| formula | symmetry | system | functional | remark | volume per atom [Å3/atom] | observed |
|---|---|---|---|---|---|---|
| CrSBr | Pmmn | at 4 GPa | LDA | - | 18.8 | - |
| TiFePt2Ni4 | Pmmm | - | LDA | - | 11.9 | - |
| ordered Zr0.5Ti0.5Cl4 | No. 3 | under biaxial strain of +1.5% in the (001) plane | CHGNet 0.3.0+D3(BJ) (machine-learned potential) | - | 25.4 | - |
| In4N3As | Amm2 | +1% biaxial strain in the (010) plane | PET-OMAD-S (machine-learned potential) | - | 18.5 | - |
| Cu3GaN | Pm-3m | at 7.5 GPa | GGA-PBE | - | 12.0 | - |
| Na14MnNiO9 | No. 143 | - | PBE+U | - | 14.6 | - |
| GaAlAsBi | No. 24 | - | r²SCAN | - | 27.0 | - |
| Rb2PbO3 | No. 63 | +0.8% uniaxial deformation along [100] | GGA-PBEsol | - | 20.3 | unstrained Rb2PbO3 (Cmc21): volume 20.34 Å³/atom (diffraction) |
| ordered W0.25Mo0.75Se0.25Te1.75 | No. 6 | +0.5% uniaxial deformation along [100] | PBE+D3(BJ) | - | 23.9 | - |
| ordered Si1.5Ge0.5C | No. 8 | at p = 9 GPa | GGA-PBEsol | - | 12.3 | - |
| Cu | - | at p = 4 GPa | GFN1-xTB (tight binding) | - | 13.3 | Cu (Fm-3m) at ambient pressure: volume 11.81 Å³/atom (diffraction) |
| ordered Zr0.5Ti0.5Si0.5Ge0.5 | No. 6 | - | LDA | - | 16.1 | - |
| Fe2BiAsO6 | No. 146 | FM state | GGA-PBEsol | - | 11.7 | - |
| Cu2In3 | No. 12 | at p = 2.5 GPa | PET-MAD-S 1.6 (machine-learned potential) | - | 18.5 | - |
| Tl2AgTiF6 | Fm-3m | - | GGA-PBE | doubtful: the cells may be in different spin or electronic states, so their differences needn't come from the stated change | 18.7 | - |
| Pb2AsTaO6 | No. 38 | - | GGA-PBEsol | - | 14.6 | - |
| Sr2FeNbO6 | P4/mmm | - | GGA-PBEsol | - | 12.2 | - |
| Pb3S2Se | No. 164 | +0.75% uniaxial deformation along [0001] | GGA-PBEsol | - | 26.6 | - |
| ZrV3O8 | No. 12 | - | GGA-PBEsol | - | 10.4 | - |
| V3Fe3Sn2 | No. 187 | +3% uniaxial deformation along [0001] | PET-OMat-S (machine-learned potential) | - | 14.9 | - |
| ordered Cd0.5Hg0.5S0.75Se0.25 | No. 160 | - | r2SCAN+rVV10 | - | 26.1 | - |
| W4Ag3 | Fmm2 | -4.5% uniaxial strain along [001] | SevenNet-l3i5 (machine-learned potential) | - | 16.6 | - |
| SrAl2SnO6 | R32 | - | GGA-PBEsol | - | 10.5 | - |
| CaLa2HfZn4 | R-3m | +2% uniaxial strain along [0001] | GGA-PBE | - | 23.8 | - |
| Cs2AgBiBr6 double perovskite | - | - | GGA-PBEsol | - | 35.1 | - |
| Ta6RhPt | No. 123 | - | PET-MAD-S 1.6 (machine-learned potential) | - | 17.1 | - |
| Ca3Zr3Sn2C2 | No. 115 | under biaxial strain of -0.5% in the (100) plane | GGA-PBE | - | 21.3 | - |
| TaNb4P5 | C2/m | - | GGA-PBEsol | - | 15.9 | - |
| Ta2MoCo9 | No. 160 | - | MACE-MPA-0 (machine-learned potential) | - | 12.0 | - |
| Sr2RuSnO6 | No. 12 | - | GGA-PBEsol | - | 12.7 | - |
| ordered PtPdGe0.5Si1.5 | No. 6 | +3% uniaxial deformation along [001] | GGA-PBEsol | - | 15.2 | - |
| ordered Ba0.25Sr0.75F2 | No. 166 | under biaxial strain of -0.5% in the (0001) plane | GGA-PBEsol | - | 16.8 | - |